How well do first-principles methods describe Sc2Ni2In (P4/mbm)?

Lattice constant a
- calculated, DFT-r2SCAN: 7.132 Å
- calculated, DFT-PBEsol: 7.087 Å
- calculated, DFT-PBE: 7.21 Å
- expt.: 7.168 Å (X-ray powder diffraction)

Lattice constant c
- calculated, DFT-PBEsol: 3.286 Å
- calculated, DFT-PBE: 3.304 Å
- calculated, DFT-r2SCAN: 3.332 Å
- expt.: 3.332 Å (X-ray powder diffraction)